DFT results

Crystal  Symmetry  Case  Theory  Remark  Result  experiment
LiCuO  C2/c  at 2.5 GPa  HSE06  -  computed bandgap energy 1.4 eV  -
Mg2PCl  P-4m2  on the lattice of Co2PCl  PBE  -  N(E) within ~0.2 eV of EF 0.365 states/eV per atom; ⟨vF⟩ 7.062 10⁵ m/s  -
Pb2RuNbO6  P4/mmm  +1% biaxial strain in the (001) plane  PBE  -  magnetic moment per atom 0.1 Bohr magnetons per atom  -
Sb₂TaReO₈  I4̄  -  r2SCAN  -  magnetic moment per atom 0.0 Bohr magnetons per atom  -
vanadium tantalum niobium oxide (VTaNbO₆)  C2/m  -  SevenNet-0 (machine-learned potential)  -  B0 166 GPa  -
Pd-Pb-Zn compound PdPb₂Zn  Pmm2  -  MACE-MPA-0 (machine-learned potential)  -  mean atomic volume 24 Å^3/atom  -
MgCd2Te3  P3m1  +2% biaxial strain in the (0001) plane  PBEsol  -  mean atomic volume 35 Å^3/atom  -
α-lead fluoride  Pnma  -  PBEsol  -  distance from F to its farthest first-shell neighbor 2.606 angstrom  -
BaTaO3  P63/mmc  -  PBEsol  -  mass density 8.449 g/cm^3; ⟨dNN⟩ 2.225 angstrom; cell length a 5.941 angstrom; lattice parameter c 9.421 angstrom; avg. NN distance at the Ta site (6 neighbors) 2.053 angstrom  -
fluorite-type cobalt disilicide  Fm3̄m  -  LDA  -  elastic stiffness constant C44 97.20 GPa  C44 = 84 GPa (single crystal, 298 K, ultrasonic)
Mg₄CGe  P4/mmm  -  PBE  doubtful: the cell is unstable against strain in DFT  G_VRH 25.47 GPa; VRH Young's modulus 67.58 GPa; elastic stiffness constant C11 126.2 GPa; elastic stiffness constant C12 46.57 GPa; elastic stiffness constant C13 18.61 GPa; elastic stiffness constant C33 164.2 GPa  -
Cd₆As₃P  R3̄m  -  PBEsol  -  mean atomic volume 25 Å^3/atom  -
zinc selenide (ZnSe)  P6₃/mmc  -  PBEsol  -  mean atomic volume 19 Å^3/atom  ZnSe (F-43m): volume = 22.55 Å³/atom (diffraction)
barium zirconium titanium oxide (Ba₂ZrTiO₆)  P4/mmm  initially P4/mmm  PBE  -  heat of formation -3.2 eV per atom  -
Pt8In2Bi  P4/mmm  -  PET-OMAD-S (machine-learned potential)  -  mean atomic volume 17 Å^3/atom  -
indium scandium gallium oxide (In₂ScGaO₆)  R3  -2.4% [112̄0] uniaxial strain  PET-OMat-S (machine-learned potential)  -  mean atomic volume 12 Å^3/atom  -